CrCsTe2 [R3m], -1% biaxial strain in the (0001) plane; DFT (PBEsol); ε_zz (z normal to the (0001) plane) 0.637 %
FeIr2Zn [R-3m], spins parallel; AM05; net magnetization 0.72 Bohr magnetons per atom
Cd4HgS4Te [Imm2]; TASK; effective mass of electrons 0.18 mₑ
Au2Bi2O2SSe [P4mm]; revM11; calculated smallest direct gap 5.641 eV
C10H8BrN3O2 [P2_1/m], +1% biaxial strain in the (001) plane; EV93; calculated band-gap energy 2.52 eV
Co4GePd4Si3 [I4mm]; r2SCAN meta-GGA; c33 317.1 GPa; c44 61.05 GPa; ν_VRH 0.350; polycrystalline longitudinal elastic wave velocity v_l 5.657 km s⁻¹; S-wave velocity of the polycrystalline material 2.720 km s⁻¹; θ_D^el 389.7 K
AlCd4GaPd2 [P-6m2], -1.2% biaxial strain in the (0001) plane; DFT (PBEsol); D(E) averaged from about 0.2 eV below to about 0.2 eV above E_F 0.209 states/eV per atom; average in-plane stress (σ_xx + σ_yy)/2 (tensile > 0) -2.419 GPa
C27H20OS2 [P-1]; r²SCAN+D3(BJ); V/N 10.2 A^3/atom
F6MoPb [P312], +3% uniaxial strain along [0001], other dimensions held; r2SCAN meta-GGA; maximum site-projected spin moment 1.717 μ_B; strain energy 2.341 meV per atom; uniaxial stress (+ tensile, − compressive) 2.128 GPa
CoMnPtV [Pmmm]; DFT (PBEsol) (remark: doubtful); mass density 12.32 g/cm3; average nearest-neighbor distance 2.562 Å; lattice constant a 3.595 Å; b lattice parameter 3.651 Å; c 3.693 Å; avg. NN distance at the Pt site (12 neighbors) 2.579 Å
C18H10Cl2 [P-1], at 1 GPa; HSE06+D3; lattice constant a 3.733 Å; b lattice parameter 8.416 Å; c 19.29 Å; mass density 1.650 g/cm3; average nearest-neighbor distance 1.206 Å; distance from chlorine to the closest atom in its first coordination shell 1.716 Å [measured: C18H10Cl2 (P-1): a = 3.861, b = 8.664, c = 19.686 Å (single crystal, 293 K, single-crystal X-ray diffraction, on the paper's own axes)]
Al4Bi4Ga3In3P6 [Cm]; r2SCAN meta-GGA; V/N 26.3 A^3/atom